| formula | symmetry | system | experiment | method | remark | result |
|---|---|---|---|---|---|---|
| Bi2Te3 | - | two-dimensional crystal, strained +1.5% along both in-plane axes | - | r²SCAN | - | ionization energy 5.72 eV |
| rhombohedral KLiNb2O6 | No. 146 | - | - | GGA-PBE | - | volume 15.6 Å³ per atom |
| tetragonal Ba3ZrSn2O9 | No. 123 | under 6 GPa pressure | - | DFT-LDA | - | computed band gap 1.61 eV |
| antiperovskite Ca3PbO | No. 221 | - | - | GGA-PBEsol | without LO-TO splitting | highest zone-center phonon 288 cm⁻¹ |
| tetragonal AgY2Ge2 | No. 127 | - | - | r²SCAN | - | computed band gap 0.00 eV |
| hexagonal ScH2Cl | No. 191 | - | - | GGA-PBE | - | bulk modulus 66 GPa |
| tetragonal MnCoPt3Pd3 | No. 115 | - | - | PW91 | - | magnetic moment 0.93 μB per atom |
| trigonal Al3SbAs2 | No. 156 | - | - | GGA-PBE | - | lowest optical phonon at the zone centre (negative if imaginary) 53.57 cm⁻¹ |
| orthorhombic CdZnSSe | No. 25 | +1.6% biaxial strain parallel to (001), zero out-of-plane strain | - | Stillinger-Weber (force field) | - | energy relative to the unstrained cell 5.823 meV/atom; mean in-plane stress, positive in tension 2.399 GPa |
| rhombohedral Fe2O3 | No. 167 | - | Fe2O3 (C2/c): volume = 10.07 Å³/atom (293 K, diffraction) | rigid-ion Morse (force field) | - | volume 9.5 Å³ per atom |
| cubic TiMoCo4 | No. 216 | - | - | GGA-PBEsol | - | density of states within about 0.2 eV of the Fermi level 1.723 states/eV per atom |
| hexagonal BaAlPb | No. 187 | - | - | GGA-PBEsol | without LO-TO splitting | highest zone-center phonon 276 cm⁻¹ |
| monoclinic YSc2InN4 | No. 10 | - | - | GGA-PBEsol | - | hole mass (harmonic mean over directions) 0.393 m_e; shear modulus (Hill average) 125.4 GPa; Young's modulus (Hill average) 308.4 GPa |
| rhombohedral BaHgO2 | No. 166 | +0.8% [1-100] uniaxial strain | - | GGA-PBE | - | mean transverse strain -0.210 % |
| rhombohedral ordered In0.5Ga1.5O3 | No. 148 | ordering with R-3 symmetry, 12% of pairs unlike | - | SevenNet-l3i5 (machine-learned potential) | - | volume 10.8 Å³ per atom |
| trigonal LaYO3 | No. 156 | +3% [11-20] uniaxial strain | - | HSE06@PBE | - | computed band gap 5.86 eV |